DFT results

Compound & Space group & System & experimental value & Theory & Result \\
\hline
Ge$_{2}$CO$_{2}$ & I$\bar{4}$m2 & 2D slab, 2 layers thick & - & SCAN & m$_{e}$* 0.31 m_e \\
gallium nitride & - & point defect $\mathrm{Ga_{i}}^{×}$, 36-atom simulation cell, N-rich chemical potentials & - & PBE & energy of formation 9.2 eV \\
CuAu-type NiPt & - & - & - & MACE-MPA-0 (machine-learned potential) & mean atomic volume 13 A^3/atom \\
lanthanum copper oxyselenide & P4/nmm & - & band gap = 2.8 eV (powder, diffuse reflectance absorption edge) & PBEsol & theoretical band gap 1.4 eV \\